First-principles data

r2SCAN meta-GGA run on As₄Dy₅S (space group I4/m) finished: bulk modulus K = 88 GPa
HSE06+D3 run on AlTe (space group P6₃/mmc) finished: calculated smallest valence-to-conduction band separation at the same k-point = 2.60 eV, D_calc = 4.36 g/cm3, ΔE vs. competing phases = 16 meV atom⁻¹
r2SCANh run on orthorhombic perovskite InLaO₃ finished: E_form = -2.82 eV/atom
HSEsol run on Br₂Pb₂Te (space group C2/m) finished: high-frequency dielectric constant ε_∞ = 6.76, min. optical phonon freq. = 3 cm⁻¹, phonon ω_max = 154.3 cm⁻¹
r2SCAN+rVV10 run on CaFe2O4-type O₄SrY₂ finished: D_calc = 5.40 g/cm3, ΔE vs. competing phases = -20 meV atom⁻¹, cohesive energy = 6.82 eV/atom [experimental value: density 5.28 g/cm³ (polycrystal, 298 K, 98.8% dense, geometric measurement)]
r2SCAN+rVV10, without spin-orbit coupling, at 300 K run on Bi₂PbSe₄ (space group R-3m) finished: electron DOS mass = 0.24 m₀, hole density-of-states effective mass = 0.37 m₀
HSE06 hybrid DFT run on MoO₆Y₃ (space group R-3) finished: calculated E_gap = 3.20 eV
HSE06 hybrid DFT run on AgHf₂N (space group Cmcm) finished: D_calc = 12.61 g/cm3, ΔE vs. competing phases = 30 meV atom⁻¹
r2SCAN+U with the gap of HSE06, with independent particles run on O₅Ti₂V (space group C2/c) finished: film extinction coefficient at 365 nm = 0.05, optical constant n of the film at a wavelength of 365 nm = 1.97
r2SCAN meta-GGA run on CuSmSn (space group P6₃/mmc) finished: E_form = -0.65 eV/atom
Ziman's formula (on r2SCAN's electron-phonon coupling, with PBEsol's spin-orbit correction) run on Au₄In₆Rb (space group P-6m2) finished: temperature coefficient of the phonon-limited resistivity at 300 K (r2SCAN, with any spin-orbit correction) = 0.341 % per K
HSE06 hybrid DFT run on ordered Ga₀.₇₅Al₀.₂₅N (space group Pm) finished: calculated smallest valence-to-conduction band separation at the same k-point = 3.73 eV, D_calc = 5.45 g/cm3, ΔE vs. competing phases = 4 meV atom⁻¹ [experimental value: Ga0.75Al0.25N (alloy, P63mc): band gap 3.95 eV (film, 106 nm, 300 K, spectroscopic ellipsometry)]
r2SCAN, with independent particles run on AgCr₂Te₄ (space group Fd-3m) finished: film extinction coefficient at 193 nm = 1.44, optical constant n of the film at a wavelength of 193 nm = 1.63
r2SCAN meta-GGA run on CuIn₂LiTe₄ (space group I-4) finished: lattice thermal conductivity along the a axis at 300 K from the Boltzmann transport equation with r2SCAN = 5.82 W m-1 K-1, r2SCAN lattice thermal conductivity κ_L in the b direction at 300 K from the phonon Boltzmann equation = 5.82 W m-1 K-1, lattice thermal conductivity along the c axis at 300 K (BTE, r2SCAN) = 6.04 W m-1 K-1, r2SCAN BTE mean free path Λ_50 at 50% thermal conductivity accumulation at 300 K = 164.4 nm, direction-averaged phonon thermal conductivity of the isotopically pure crystal at 300 K from the Boltzmann transport equation with r2SCAN = 5.97 W m-1 K-1, Γ_4ph/Γ_total of heat-carrying phonons at 300 K (r2SCAN, BTE) = 19.3 %
r2SCAN+rVV10 run on Be₂Se₃Zn (space group Cmc2₁) finished: E_form = -0.89 eV/atom
DFT (PBEsol) run on rock-salt LaSe finished: bulk modulus K = 78 GPa [experimental value: bulk modulus 74 GPa (powder, synchrotron X-ray diffraction in a diamond anvil cell)]